Calculated properties

Calculations on AlCuRu2 in P4mm with LDA (VWN) yield a theoretical VBM–CBM gap of 0.00 eV.
Calculations on GaAl4N2P3 in I-4m2 (+1.6% biaxial strain in the (001) plane) with HISS+SOC yield a theoretical VBM–CBM gap of 1.16 eV.
With CAM-B3LYP, we obtain for ZnHgCdSe3 in Cc a theoretical VBM–CBM gap of 3.43 eV.
With mBEEF, we obtain for Zr2CS MAX phase in P63/mmc (+3% biaxial strain in the (10-10) plane, other dimensions held) a theoretical VBM–CBM gap of 0.00 eV. Measurements on unstrained Zr2CS (211 MAX phase, hexagonal, P63/mmc) find a band gap of 0 eV (metallic, no gap).
Calculations on stannite SnHgCu2S4 (-2.4% uniaxial strain along [100], other dimensions held) with DFT-HSE06 yield a theoretical VBM–CBM gap of 0.88 eV. In the lab, unstrained SnHgCu2S4 (I-42m) shows an optical gap of 0.9 eV (at an unstated temperature).
Calculations on RuPd2NiGe2 in P-4m2 (+1.5% uniaxial strain along [001]) with HISS yield a theoretical VBM–CBM gap of 0.00 eV.
Calculations on CuBC4N4 in P-43m (-1.2% biaxial strain in the (111) plane) with r2SCAN+D3(BJ) yield a theoretical VBM–CBM gap of 3.45 eV.
Calculations on Nb3S3SeTe2 in Cm with DFT-r2SCAN yield a theoretical VBM–CBM gap of 0.00 eV.